Simulation summary

| Crystal | Space group | System | measured | Method | Remark | Result |
|---|---|---|---|---|---|---|
| GaAlN2 | R-3m | -1% biaxial strain in the (11-20) plane | - | PBEsol | - | polycrystalline longitudinal elastic wave velocity v_l 9.339 km s⁻¹; shear sound speed (polycrystalline) 5.643 km s⁻¹; θ_D^el 902.2 K |
| Nb | Im-3m | at 2 GPa | Nb (Im-3m) at ambient pressure: volume = 18.07 Å³/atom (diffraction) | vdW-DF-cx | - | average volume per atom 17.5 Å³/atom |
| WSiAs | P4/nmm | - | - | PET-MAD-S 1.6 (machine-learned potential) | - | c44 101.7 GPa; VRH Poisson's ratio 0.288; polycrystalline longitudinal elastic wave velocity v_l 5.187 km s⁻¹; shear sound speed (polycrystalline) 2.829 km s⁻¹; θ_D^el 378.6 K |
| Li4HI3 | Pm-3m | - | - | LDA | doubtful | electron effective mass 0.50 m0 |
| InAl2P2Sb | P3m1 | on the lattice of InAl2P2As | - | revTPSS | - | density of states N(E) averaged over approximately E_F ± 0.2 eV 0.162 states/eV per atom |
| Ga2Ti | P6/mmm | - | - | PBEsol | - | average volume per atom 15.3 Å³/atom |
| Ga2AlN3 | P3m1 | +2% biaxial strain in the (0001) plane | - | PBE | - | average volume per atom 11.8 Å³/atom |
| D022 Al3Ti | - | at 3 GPa | - | PBE | without LO-TO splitting | top zone-centre optical mode 357 1/cm |